Computed values

Calculations on 1T-HfTe2 (P-3m1) with PBE0 yield a calculated E$_g$ of 0.7 eV.
As measured, B4C (R-3m) has a band gap of 2.0 eV (icosahedral). Calculations on rhombohedral B$_4$C (r²SCAN-relaxed geometry) with HISS yield a calculated E$_g$ of 3.0 eV.
With B3LYP, we obtain for langasite-type Sr$_3$Ga$_3$TaSi$_2$O$_{14}$ a calculated E$_g$ of 6.0 eV.
When SrGa2S4 (Fddd) is measured, the band gap is 4.4 eV (orthorhombic). With HSE, we obtain for SrGa$_2$S$_4$ (No. 70) a calculated E$_g$ of 4.0 eV.
Calculations on Ba$_3$V$_4$O$_{13}$ (No. 15) with HSEsol yield a calculated E$_g$ of 4.7 eV.
As measured, ZnSnP2 (I-42d) has a band gap of 1.45 eV (chalcopyrite). With vdW-DF3-opt2, we obtain for chalcopyrite ZnSnP2 (I-42d) a calculated E$_g$ of 0.7 eV.
With evGW0, we obtain for La$_2$ZrS$_5$ (No. 62) (r²SCAN-relaxed geometry) a calculated E$_g$ of 2.5 eV.
In the lab, SrO (Fm-3m) shows a band gap of 5.7 eV. Calculations on rock-salt SrO (Fm-3m) (on the r2SCAN structure) with HSE06 with spin-orbit coupling yield a calculated E$_g$ of 4.8 eV.
In experiments on LiGaTe2 (I-42d), the band gap is 2.31 eV (chalcopyrite). With r2SCANh, we obtain for chalcopyrite LiGaTe$_2$ a calculated E$_g$ of 2.6 eV.
In experiments on CsGdCdSe3 (Cmcm), the band gap is 2.6 eV (single crystal, (010) face). Calculations on CsGdCdSe$_3$ (No. 63) with optB88-vdW yield a calculated E$_g$ of 1.3 eV.
In the lab, OsSi (P213) shows a band gap of 0.34 eV (direct). Calculations on FeSi-type OsSi (P213) with HSE06+D3 yield a calculated E$_g$ of 1.1 eV.
When Cu2GeS3 (Cc) is measured, the band gap is 1.65 eV (powder, 295 K, quantum-efficiency edge). With r2SCANh, we obtain for monoclinic Cu$_2$GeS$_3$ (r²SCAN-relaxed geometry) a calculated E$_g$ of 1.0 eV.
In experiments on PrLuSe3 (Cmcm), the optical gap is 1.56 eV (at an unstated temperature, by diffuse reflectance). With r²SCAN, we obtain for PrLuSe$_3$ (No. 63) (remark: 4f levels left out) a calculated E$_g$ of 0.8 eV.
With MS2, we obtain for K$_2$AgVS$_4$ (No. 70) a calculated E$_g$ of 1.6 eV.
Experimentally, SrB4O7 (Pmn21) has an optical gap of 10.33 eV (orthorhombic Pmn21, optical absorption edge). Calculations on SrB4O7 (Pmn21) with DFT-LDA yield a calculated E$_g$ of 7.3 eV.
When Ba5Ta4O15 (P-3m1) is measured, the band gap is 3.98 eV (powder, UV-vis diffuse reflectance). Calculations on hexagonal perovskite Ba$_5$Ta$_4$O$_{15}$ (r²SCAN-relaxed geometry) with B3LYP yield a calculated E$_g$ of 4.9 eV.